How well do first-principles methods describe Y3Si2O6Cl5 (C2/m)?

### Volume
| source | value | notes |
|---|---|---|
| measured | 19.24 Å³/atom | diffraction |
| r²SCAN | 19.41 Å³/atom | calculated |